Crystal & Space group & System & Theory & Remark & Result & experiment \\
\hline
CaBe2Ge2-type LaNi$_{2}$As$_{2}$ & - & (001) in-plane biaxial strain of -1.2% & GGA-PBE & - & atomic volume 17.1 Å³/atom & - \\
AuCu$_{3}$Sn$_{4}$ & C2/m & - & PET-MAD-S 1.6 (machine-learned potential) & without LO-TO splitting & highest Γ-point phonon frequency 221 cm^-1 & - \\
15R-silicon carbide & R3m & (0001) in-plane biaxial strain of +1.2% & GGA-PBEsol & without LO-TO splitting & highest Γ-point phonon frequency 910 cm^-1 & unstrained SiC (15R, R3m): highest zone-centre phonon 965 cm⁻¹ (Raman) \\
Li$_{5}$NCl$_{2}$ & R$\bar{3}$m & 6 GPa & GGA-PBEsol & - & atomic volume 11.8 Å³/atom & - \\
In$_{2}$GaAl$_{3}$As$_{6}$ & P3m1 & - & LDA & doubtful: it includes the strain energy of another functional's geometry & ΔE$_{f}$ -0.31 eV per atom & - \\
Mg2C & Fm-3m & -1.2% uniaxial strain along [001] & PET-MAD-S 1.6+D3(BJ) (machine-learned potential) & - & strain energy 1.776 meV atom⁻¹; σ (uniaxial, tension positive) -3.525 GPa & - \\
GaAlO$_{3}$ & R32 & - & GGA-PBE & - & atomic volume 9.4 Å³/atom & - \\
AuNiPdSn & P3m1 & - & SevenNet-l3i5 (machine-learned potential) & - & stiffness matrix element C44 11.43 GPa; Poisson's ratio (Voigt–Reuss–Hill average) 0.446; longitudinal wave velocity of the polycrystalline aggregate 3.217 km/s; polycrystalline shear wave velocity 1.004 km/s; θ$_{D}$^el 127.7 K & - \\
H$_{12}$CuSnN$_{2}$O$_{6}$ & P$\bar{1}$ & (100) in-plane biaxial strain of -3% & rev-vdW-DF2 & - & atomic volume 7.4 Å³/atom & unstrained H12CuSnN2O6 (P-1): volume 7.88 Å³/atom (diffraction) \\
Pb$_{2}$Bi$_{2}$Te$_{5}$ & Cm & - & GGA-PBEsol & - & atomic volume 34.8 Å³/atom & - \\
Ga$_{5}$AlN$_{3}$Sb$_{3}$ & Pm & - & MACE-MPA-0 (machine-learned potential) & without LO-TO splitting & highest Γ-point phonon frequency 658 cm^-1 & - \\
K$_{2}$PdCl$_{4}$ (potassium tetrachloropalladate) & P4/mmm & (001) in-plane biaxial strain of -0.75% & r²SCAN & - & unit-cell edge length a 7.009 angstrom; c-axis lattice parameter 4.101 angstrom; mass per unit volume 2.691 g/cm3; mean nearest-neighbour distance 2.574 angstrom; distance from palladium to the closest atom in its first coordination shell 2.316 angstrom; d$_{max}$ from Pd to its first coordination shell 2.316 angstrom & unstrained K2PdCl4 (P4/mmm): density 2.67 g/cm³ (flotation); unstrained K2PdCl4 (tetragonal, P4/mmm): a = 7.04, c = 4.1 Å \\